Computed values

| Crystal | Symmetry | System | lab value | Theory | Remark | Result |
|---|---|---|---|---|---|---|
| CaNi5Si3 | Cmcm | compare: mixture | - | PBE against the same mixture | - | PBE energy relative to the mixture of competing phases -16 meV/atom |
| Ba2InPaO6 | Fm-3m | - | - | DFT-r2SCAN | - | density 7.39 g cm⁻³; E_hull (compound itself excluded from the hull) -54 meV/atom; E_coh 6.13 eV/atom |
| Ca2MnO3 | Immm | - | - | r2SCAN+U | - | largest atom-resolved magnetic moment 4.31 μB; magnetization 0.00 T; ferromagnetic stabilization energy relative to the lowest competing magnetic order -14 meV per magnetic atom |
| ZnGeF6 | R-3 | - | - | DFT-HSE06 | - | net spin moment 0.00 μB per atom |
| CaPb3 | Pm-3m | - | volume = 29.25 Å³/atom (diffraction) | DFT-r2SCAN | - | mean atomic volume 29.7 Å3/atom |
| Rb2SiOSe2 | C2/m | - | - | HSEsol | - | calculated band gap 3.73 eV |
| SeO2 | P42/mbc | - | - | diffusion Monte Carlo on cohesion (with LDA's fixed nodes) | - | DMC atomization energy per atom 3.29 eV/atom |
| Ir2InBi2 | P63/mmc | - | - | DFT-r2SCAN | - | density 13.36 g cm⁻³; E_hull (compound itself excluded from the hull) 127 meV/atom; E_coh 4.23 eV/atom; density of states at the Fermi level 0.27 per eV per atom |
| Cs4PbSn3 | Cc | - | - | DFT-r2SCAN | - | mean atomic volume 49.8 Å3/atom |
| PrMg2PdSb | I4/mmm | - | - | DFT-r2SCAN | 4f moments left out | net spin moment 0.00 μB per atom |
| LiAl(CN2)2 | C2/c | - | - | DFT-r2SCAN | - | E_form -0.64 eV/atom |
| ScCrS3 | R-3 | - | - | DFT-r2SCAN | - | largest atom-resolved magnetic moment 2.76 μB; magnetization 0.37 T; ferromagnetic stabilization energy relative to the lowest competing magnetic order 3 meV per magnetic atom |
| Cl2·2H2O | P21/c | - | - | r2SCAN+D4 | - | net spin moment 0.00 μB per atom |
| Li2AgBi | Cmcm | - | - | DFT-HSE06 | - | calculated band gap 0.47 eV |
| ErNi4Hg | F-43m | - | - | DFT-PBE | 4f moments left out | net spin moment 0.00 μB per atom |
| ThAuSi | P-6m2 | - | - | DFT-r2SCAN | - | density 11.36 g cm⁻³; E_hull (compound itself excluded from the hull) -27 meV/atom; E_coh 5.51 eV/atom; density of states at the Fermi level 0.76 per eV per atom |